Simulation summary

HSE06@PBE gives the (0001) face of corundum-type In2O3 in R-3c, rhombohedral (d_slab = 4.9 Å) a calculated band-gap energy of 2.54 eV. Experiment gives bulk In2O3 (corundum (α), R-3c) an optical gap of 3.7 eV.
HSE06 gives the (11-20) face of Li5NCl2 in R-3m, rhombohedral (d_slab = 5.4 Å) a calculated band-gap energy of 2.41 eV.
HSE06 gives the (100) face of HfZrSe4 in I-4m2, tetragonal (d_slab = 7.9 Å) (remark: doubtful: the cell's symmetry or starting geometry may have kept it from a lower structure) a calculated band-gap energy of 1.09 eV.
PBEsol predicts that the (100) face of rutile TiO2 in P42/mnm, tetragonal (d_slab = 11.5 Å) has a calculated band-gap energy of 2.12 eV. Experiment gives bulk TiO2 (rutile, P42/mnm) a band gap of 3.0 eV (bulk).
HSEsol predicts that the (010) surface of Al5PAs3Sb in Imm2 (8.2 Å film) has a calculated band-gap energy of 1.43 eV.
revPBE predicts that the (100) face of cuprostibite (Cu2Sb) (d_slab = 8.1 Å) has a calculated band-gap energy of 0.00 eV. In experiments on bulk Cu2Sb (P4/nmm), the band gap is 0 eV (a metal, no gap).
LDA predicts that Ge2SeTe in P21/m, monoclinic has a calculated band-gap energy of 0.00 eV.
HSE06 predicts that the (10-10) surface of wurtzite AlN in P63mc (10.8 Å film) has a calculated band-gap energy of 3.81 eV. Experiment gives bulk AlN (2H, P63mc) a band gap of 6.2 eV (direct).
LDA gives the (010) face of GeSi7 in Cmm2, orthorhombic (19.0 Å thick hydrogen-passivated film) a calculated band-gap energy of 0.37 eV.
HSE06@PBE predicts that the (100) face of Mg2SnSiN4 in I-4, tetragonal (d_slab = 4.7 Å) has a calculated band-gap energy of 1.67 eV.
PBE predicts that the (001) face of cubic Mo4GaS8 (d_slab = 4.9 Å) (remark: doubtful: the gap is so narrow that the bands may be crossed or inverted) has a calculated band-gap energy of 0.03 eV.
PBEsol gives Ni3Sb4 in C2/m a calculated band-gap energy of 0.00 eV.
HSE03 gives the (11-20) face of ScInO3 in R3c, rhombohedral (d_slab = 10.8 Å) a calculated band-gap energy of 3.26 eV.
HSE06@PBE predicts that the (100) face of α-LiSiNO (d_slab = 7.9 Å) has a calculated band-gap energy of 4.93 eV.
PBEsol predicts that the (001) face of neighborite (NaMgF3) (d_slab = 8.0 Å) has a calculated band-gap energy of 5.78 eV.
HSE06@PBE predicts that the (010) face of BaSe2 in C2/c, monoclinic (d_slab = 9.6 Å) has a calculated band-gap energy of 1.80 eV.
HSEsol gives a sheet of WMoO4 in Cm, monoclinic (1-layer-thick film) a calculated band-gap energy of 1.77 eV.
HSEsol gives a sheet of Al2TeS a calculated band-gap energy of 1.80 eV.
HSE06 gives a sheet of HfSSe in P3m1, trigonal (3L) a calculated band-gap energy of 1.31 eV.
r2SCAN predicts that GaB3N3As in Cm, monoclinic has a calculated band-gap energy of 0.60 eV.
HSE06 gives the (0001) face of alpha-Rh2O3 (d_slab = 9.4 Å) a calculated band-gap energy of 1.90 eV. When bulk Rh2O3 (I, R-3c) is measured, the band gap is 1.4 eV.
PBE gives the (0001) face of hcp Zr (d_slab = 7.7 Å) a calculated band-gap energy of 0.00 eV. As measured, bulk Zr (P63/mmc) has a band gap of 0 eV (a metal, no gap).
PBEsol gives the (010) face of MoFeP in Pnma, orthorhombic (d_slab = 3.6 Å) (remark: doubtful) a calculated band-gap energy of 0.00 eV.
HSE06 predicts that Pt4Te5S3 in P3m1 has a calculated band-gap energy of 0.00 eV.